We ran HSE06 on InGa3PAs3 (P1) and found that its mean atomic volume is 23.6 Å3/atom.

We ran PBEsol on L10 AlMn and found that its density of states within about 0.4 eV of the Fermi energy is 0.595 states/eV per atom, its spin polarization near EF is -40.16 % and its maximum local spin moment is 2.221 Bohr magnetons. As measured, AlMn (τ, P4/mmm) has an ordered moment of 1.94 μB (for Mn).

When a (110) thin film of Mg₂Rh (about 11 Å thick, with In for the outermost Mg) is calculated with PBEsol, the average distance from each atom to its closest neighbor is 2.653 angstrom, the separation of the outermost nuclei along the surface normal is 9.272 angstrom and the distance from a substituted site to the nearest host atom in the film is 2.727 angstrom.

We ran rVV10 on a sheet of NaAlP2Se6 (C2) (2 layers) and found that its calculated minimum direct band gap is 1.856 eV.

We ran r2SCAN on neutral In on the Bi site in BiIn (I4/m) (24-atom cell) and found that its average outward displacement of the defect's nearest neighbors is -0.034 angstrom and its maximum host-atom displacement is 0.139 angstrom.

When a neutral O monovacancy in BrCl₂OTa (C2/m) (30-atom cell) is calculated with rVV10 (remark: doubtful: the moment doesn't fit the electron count, so bands are partly filled on this k-mesh), the total spin magnetic moment of the cell is 0.667 Bohr magnetons and the maximum local spin moment is 0.053 Bohr magnetons.

When the (110) surface of ZrIrCoZn (F-43m) (6.5 Å film) is calculated with MS-PBEl (remark: doubtful: it includes the strain energy of another functional's geometry), the E_surf is 2.15 J/m².

We ran LDA on Si substituting for Al in Zr5AlSn3 (P63/mcm) (1 in 4) (remark: doubtful: it includes the strain energy of another functional's geometry) and found that its substitutional energy is -1.17 eV.

When the (010) face of CdMgTe₃Zn (Imm2) (11.2 Å film) is calculated with HSE06, the calculated band gap is 2.54 eV.

When a neutral interstitial N atom in Au₃Cu₂In₃Pd (P6̄2m) (27-atom cell, from the pure elements) is calculated with r²SCAN+SOC (remark: doubtful: it includes the strain energy of another functional's geometry), the defect formation enthalpy ΔHf is 2.17 eV.

When the (001) surface of Zr6Ru5Pd (Immm) (20.7 Å film) is calculated with HISS, the density of states within about 0.2 eV of the Fermi energy is 0.513 states/eV per atom.

We ran r²SCAN+rVV10 on Al₆Fe (Cmcm) and found that its density of states within about 0.4 eV of the Fermi energy is 0.296 states/eV per atom.

We ran MS0 on InLi₄Sc₃Te₈ (C2/m) (remark: doubtful: it includes the strain energy of another functional's geometry) and found that its alloy formation enthalpy from the Pnnm parent compounds LiScTe₂ and LiInTe₂ is 7.989 meV per atom.

We ran r2SCAN on CoPt3Ni3 (Imm2) and found that its density of states within about 0.2 eV of the Fermi energy is 0.913 states/eV per atom, its spin polarization near EF is -64.13 % and its maximum local spin moment is 2.164 Bohr magnetons.

We ran PBEsol on the (101) face of Co₂Fe₂Pd (I4/mmm) (10.9 Å film) and found that its E_vac − EF is 4.44 eV.

We ran PBEsol on a P substitutional on N in CaCo₂NSi₂ (I4/mmm) (1 in 5) and found that its substitutional energy is 2.49 eV.

We ran PBEsol on a neutral Ni monovacancy (site 1 of 3) in NNi₃Pd (C2/m) (30-atom cell) and found that its density of states within about 0.4 eV of the Fermi energy is 1.166 states/eV per atom.

We ran PET-MAD-S 1.6 (machine-learned potential) on a Zn substitutional on Sn in Ba₂Ga₃Sn (Pmm2) (1 in 4) and found that its substitutional energy is 0.98 eV.

We ran PBEsol on the (100) face of NPtScTi₂ (I4/mcm) (8.5 Å film) and found that its E_vac − EF is 3.07 eV.

When a neutral Ca self-interstitial in CaIn₆Sc (P4/mmm) (32-atom cell, from the pure elements) is calculated with optB88-vdW (remark: doubtful: it includes the strain energy of another functional's geometry), the defect formation enthalpy ΔHf is 2.42 eV.

When the (10-11) surface of EuCd2Sb2 (P-3m1) (10.7 Å film) is calculated with r2SCAN, the E_surf is 0.37 J/m².

When Ti substituting for In (site 3 of 7) in In7AlP2Sb6 (Pm) (1 in 14) is calculated with r2SCAN, the total spin magnetic moment of the cell is 0.929 Bohr magnetons and the maximum local spin moment is 0.857 Bohr magnetons.

We ran HSE06 on Ir substituting for Ca (site 1 of 2) in Ca3V2O8 (C2/m) (1 in 12) (remark: doubtful: the cell's symmetry or starting geometry may have kept it from a lower structure) and found that its calculated maximum gap around the Fermi energy is 2.676 eV and its calculated ε(lowest unoccupied) − ε(highest occupied) is 2.676 eV. In experiments on undoped Ca3V2O8 (R3c), the optical gap is 3.55 eV (powder, UV-vis diffuse reflectance onset).

We ran MS-B86bl on the (100) face of Pd₃V₂ (Cmcm) (13.5 Å film) (remark: doubtful: it includes the strain energy of another functional's geometry) and found that its E_surf is 1.46 J/m².